Simulation summary

Q: What does PBE give for the (010) surface of PtNiGe2 (P21/m) (3.6 Å film)?
A: The work function is 4.89 eV.

Task: estimate the PBE result for the (001) surface plane of monoclinic WIrO4 (tungsten iridium oxide) (P21/c, monoclinic) (5.2 Å film).
Answer: work function 5.75 eV

Q: What does PBEsol give for the monoclinic intermetallic Ni3Sn2Bi2 (001) surface (C2/m, monoclinic) (10.4 Å film)?
A: The work function is 4.24 eV.

Q: What does PBE+D3(BJ) give for a sheet of Hf3TaSSe7 (Cm) (1 layer)?
A: The work function is 4.97 eV.

Task: estimate the PBE result for a film with its surfaces parallel to the (100) planes of intermetallic NiPt (about 9 Å thick ({111} on the underlying cubic axes), with Pd for the outermost Pt).
Answer: work function 5.04 eV

Q: What does PBE+D3(BJ) give for the (10-11) surface of Sn4As3 (R-3m) (7.0 Å film)?
A: The work function is 4.28 eV.

Q: What does r2SCAN give for the (110) surface of Fe2Ni (Cmme) (3.5 Å film) (remark: doubtful: the cell's symmetry or starting geometry may have kept it from a lower structure)?
A: The work function is 4.14 eV.

Q: What does PBEsol give for the (001) surface plane of clinocervantite (SbO2) (3.9 Å film)?
A: The work function is 6.11 eV.

Q: What does vdW-DF-cx give for the (101) surface of θ-Al2Cu (I4/mcm) (7.5 Å film)?
A: The work function is 4.36 eV.

Task: estimate the WC result for the cubic ordered Ba0.5Ca0.5 (110) surface (Pm-3m, cubic) (16.4 Å film).
Answer: work function 1.10 eV

Task: estimate the PBEsol result for the orthorhombic In2GaAsSb2 (010) surface (Imm2, orthorhombic) (6.7 Å film).
Answer: work function 4.66 eV

Task: estimate the WC result for a film with its surfaces parallel to the (101) planes of Co2B (cobalt boride) (about 8 Å thick, with C for the outermost B).
Answer: work function 4.62 eV

Task: estimate the PBE result for the cubic intermetallic CeCuBi (110) surface (F-43m, cubic) (4.8 Å film).
Answer: work function 3.62 eV

Task: estimate the PBEsol result for the (0001) surface plane of gray antimony (Sb) (7.4 Å film).
Answer: work function 4.38 eV
Experimentally, Sb (R-3m) has a work function of 4.7 eV.

Task: estimate the PBE result for a film with its surfaces parallel to the (111) planes of Rh (about 11 Å thick, with Ir for the outermost Rh).
Answer: work function 5.53 eV

Task: estimate the PBEsol result for a two-dimensional structure of ordered W0.5Mo0.5O3 (remark: doubtful).
Answer: work function 8.62 eV

Task: estimate the revPBE+D3(BJ) result for the (001) surface of CdO (Fm-3m) (7.0 Å film) (remark: doubtful).
Answer: work function 4.58 eV

Task: estimate the LDA result for a film with its surfaces parallel to the (0001) planes of Ni (about 8 Å thick, with Fe for the outermost Ni).
Answer: work function 5.66 eV

Q: What does WC give for a (001) film of SrSnP (about 9 Å thick (on the ordered crystal's own axes)) (remark: doubtful)?
A: The work function is 4.60 eV.

Q: What does PBE give for the (11-20) surface of LuScSbBi (R3m) (8.6 Å film)?
A: The work function is 4.04 eV.

Task: estimate the PBE+D4 result for the (100) surface of ε-Cu3Sb (Pmmn) (8.6 Å film).
Answer: work function 4.33 eV

Task: estimate the LDA result for the L12 Fe3Ga (111) surface (Pm-3m, cubic) (6.3 Å film).
Answer: work function 5.20 eV

Q: What does LDA give for the Co2Si-type Ni2Ge (001) surface (3.6 Å film)?
A: The work function is 4.58 eV.

Task: estimate the r2SCAN result for a two-dimensional structure of 2H-TaS2 (1 layer).
Answer: work function 6.03 eV
In the lab, TaS2 (P63/mmc) shows a work function of 5.6 eV.

Q: What does r2SCAN give for the (110) surface plane of cubic EuS (europium sulfide) (Fm-3m, cubic) (12.1 Å film) (remark: doubtful)?
A: The work function is 2.36 eV.
Measurements on EuS (cubic, Fm-3m) find a work function of 3.3 eV.

Q: What does LDA give for the CrB-type CaSi (100) surface (Cmcm, orthorhombic) (6.7 Å film)?
A: The work function is 3.58 eV.

Q: What does PBEsol give for the trigonal VBGe2 (11-20) surface (P3m1, trigonal) (5.4 Å film)?
A: The work function is 4.45 eV.

Task: estimate the PBEsol result for the (100) surface of W3GeSi5 (Fmm2) (4.6 Å film).
Answer: work function 4.64 eV

Q: What does r2SCAN give for a Sb-on-Sn substitution (next to 5 S and 1 Se) in a sheet of ordered SnS1.5Se0.5 (1 in 12)?
A: The work function is 5.65 eV.

Q: What does r2SCAN+rVV10 give for the (001) surface of Ni2GeSi (P21) (4.6 Å film)?
A: The work function is 4.70 eV.

Task: estimate the PBE result for a (111) film of MnNi3 (about 8 Å thick).
Answer: work function 4.80 eV

Task: estimate the HSE06 result for the monoclinic OsSbS (001) surface (P21/c, monoclinic) (5.8 Å film).
Answer: work function 4.87 eV